Simulation summary

Al4Ba2IrPd (Amm2, orthorhombic)
functional: r2SCAN
colour CIELAB (L*): 73
colour CIELAB (a*): 4
colour CIELAB (b*): 10
colour CIELAB (C*): 11

K2O21S6Sn (P-3, trigonal)
functional: r2SCAN
field gradient Vzz (Sn): 5.29 ×10²¹ V/m²
field gradient's asymmetry (Sn): 0.00

La12Cu5In (Immm)
functional: r2SCAN
field gradient Vzz (In): -4.33 ×10²¹ V/m²
field gradient's asymmetry (In): 0.09
quadrupole coupling size (In): 80.8 MHz
highest NQR line (In): 13.5 MHz

Fe2SbTi (Fm-3m, cubic)
functional: r2SCAN
interband ε2 (0.5 eV): 25
interband ε2 (0.75 eV): 24
interband ε2 (1 eV): 22
interband ε2 (1.25 eV): 20
interband ε2 (1.5 eV): 19
interband ε2 (2 eV): 19

AlMnNi2 (P4/mmm, tetragonal)
functional: r2SCAN
interband ε2 (3 eV): 12
interband ε2 (5 eV): 8.4

AsC2PTa4 (P-6m2, hexagonal)
functional: r2SCAN
unscreened plasma energy of free electrons: 5.44 eV
least unscreened plasma energy over polarisations: 5.36 eV
lowest plasmon: 22.45 eV
sunlight absorbed by an opaque piece: 42 %
daylight through a 10 nm film: 24 %
width of hyperbolic range: 0.00 eV

Ni4Sc5Si6 (Immm, orthorhombic)
functional: r2SCAN
elastic constant (C44): 87.0 GPa
elastic constant (C55): 81.9 GPa
elastic constant (C66): 96.1 GPa

AlAuGaNb (Pmmm, orthorhombic)
functional: r2SCAN
shear modulus: 67.7 GPa
Young's modulus: 177 GPa
Poisson ratio: 0.31
density: 9.94 g/cm³
hydrostatic bulk modulus: 154 GPa
universal anisotropy index: 0.34

Ag4Al7Ca3 (C2/m, monoclinic)
functional: r2SCAN
unscreened plasma energy of free electrons: 4.05 eV
least unscreened plasma energy over polarisations: 3.31 eV
lowest plasmon: 12.73 eV
plasmonic quality −ε1/ε2 at 633 nm: 0.48
sunlight absorbed by an opaque piece: 32 %
daylight through a 10 nm film: 20 %

Ca4Mg3 (P6/mmm, hexagonal)
functional: r2SCAN
interband ε2 (0.5 eV): 80
interband ε2 (0.75 eV): 29
interband ε2 (1 eV): 17
interband ε2 (1.25 eV): 8.8
interband ε2 (1.5 eV): 5.8
interband ε2 (2 eV): 3.0

Al2Pd5Zn (I4/mmm, tetragonal)
functional: r2SCAN
resistivity times mean free path along worst axis: 12.6 ×10⁻¹⁶ Ω m²

Na6Zn(SO4)4·2H2O (P-1, triclinic)
functional: r2SCAN
distance to the next valence band: 0.01 eV

As4Co4Ti3 (Pm, monoclinic)
functional: r2SCAN
electrons per atom (filled shells, As 4p): 3.8
band centre from the Fermi level (filled shells, As 4p): -4.52 eV

ScNb3In2C2 (P3m1)
functional: r2SCAN
nearest neighbours (Nb–C): 2.19 Å
nearest neighbours (Sc–C): 2.25 Å
nearest neighbours (Nb–In): 3.04 Å

Al2MgRh (Cmcm, orthorhombic)
functional: r2SCAN
states at the Fermi level per eV per atom of its element (Rh 4d): 0.34
states at the Fermi level per eV per atom of its element (Al 3p): 0.43

Bi2CaO6Ru (C2, monoclinic)
functional: r2SCAN shifted to the HSE06 gap
refractive index at long wavelengths: 2.53
electronic permittivity: 6.38
refractive index at 589 nm: 2.60
birefringence at long wavelengths: 0.169
birefringence at 589 nm: 0.327
onset of direct absorption at 1 per μm: 1.79 eV

NiO9Os2Sr3 (P-3m1, trigonal)
functional: r2SCAN+U shifted to the HSE06 gap
refractive index at long wavelengths: 2.47
electronic permittivity: 6.10
refractive index at 589 nm: 2.80
birefringence at long wavelengths: 0.006
birefringence at 589 nm: 0.050
onset of direct absorption at 1 per μm: 2.43 eV

CeOSe2V (C2/m, monoclinic)
functional: r2SCAN
resistivity times mean free path along worst axis: 125 ×10⁻¹⁶ Ω m²
spin polarisation of current: 70 %

M-type hexaferrite Fe12LaO19
functional: r2SCAN+U
electrons per atom (filled shells, La 5d): 1.1
band centre from the valence band top (filled shells, La 5d): -4.38 eV
electrons per atom (filled shells, La 4f): 0.2
band centre from the valence band top (filled shells, La 4f): -3.48 eV
electrons per atom (filled shells, Fe 3d): 5.7
band centre from the valence band top (filled shells, Fe 3d): -6.70 eV

EuCl3·6H2O (P2/c, monoclinic)
functional: r2SCAN+rVV10
hole mass (at 13° from the normal to the bc plane): 3.6 m_e
hole mass (at 13° from c): 44 m_e

BaWO4 (P21/c)
functional: r2SCAN
bulk modulus: 66 GPa
observed: BaWO4 (scheelite, I41/a): bulk modulus 57 GPa (powder x-ray diffraction under pressure)

Al6CaFe6 (Immm, orthorhombic)
functional: r2SCAN
bulk modulus: 115 GPa

K2LiVCl6 (Fm-3m)
functional: r2SCAN+U
electrons per atom (filled shells, K 3p): 6.0
band centre from the valence band top (filled shells, K 3p): -12.28 eV
electrons per atom (filled shells, V 3d): 3.4
band centre from the valence band top (filled shells, V 3d): -1.88 eV
electrons per atom (filled shells, Cl 3p): 5.6
band centre from the valence band top (filled shells, Cl 3p): -2.19 eV

Ba2Cl7Gd (P21/c, monoclinic)
functional: r2SCAN+rVV10
effective density of valence states at 300 K: 5.4e+20 per cm³
distance to the next valence band of its spin: 0.00 eV
distance to the valence top of the other spin: 0.03 eV

Cu4Pd15Sc (P4/mmm, tetragonal)
functional: r2SCAN
absorption of a small sphere in water (400 to 700 nm): 17 μm²/μm³
absorption of a small sphere in water (700 to 1350 nm): 4.0 μm²/μm³

HfNaRbTe3 (C2/c, monoclinic)
functional: r2SCAN+rVV10
electrons per atom (filled shells, Rb 4p): 6.0
band centre from the valence band top (filled shells, Rb 4p): -11.24 eV
electrons per atom (filled shells, Hf 5d): 2.7
electrons per atom (filled shells, Te 5s): 1.8
band centre from the valence band top (filled shells, Te 5s): -10.45 eV
electrons per atom (filled shells, Te 5p): 4.8

CuCd2(AsO4)2 (P-1)
functional: r2SCAN+U
net magnetic moment: 0.00 μB/atom

BaCaSnZn (F-43m, cubic)
functional: HSE06
calculated band gap: 0.28 eV

ClS2TlZr (P21/m, monoclinic)
functional: r2SCAN+rVV10
mean Bader charge (Tl): 0.71 e
mean Bader charge (Zr): 2.24 e
mean Bader charge (S): -1.14 e
mean Bader charge (Cl): -0.68 e

Ga5Ni4Ru (P4/mmm, tetragonal)
functional: r2SCAN
interband ε2 (3 eV): 9.2
interband ε2 (5 eV): 10

Ni4Pd2V (P1, triclinic)
functional: r2SCAN
states at the Fermi level per eV per atom of its element (V 3d): 1.15
states at the Fermi level per eV per atom of its element (Ni 3d): 1.04
states at the Fermi level per eV per atom of its element (Pd 4d): 0.49

AuBr2Cl4CuRb2 (I4/mmm, tetragonal)
functional: HSE06
calculated least direct gap: 0.67 eV
calculated band gap with spin-orbit coupling: 0.62 eV
calculated least direct gap with spin-orbit coupling: 0.72 eV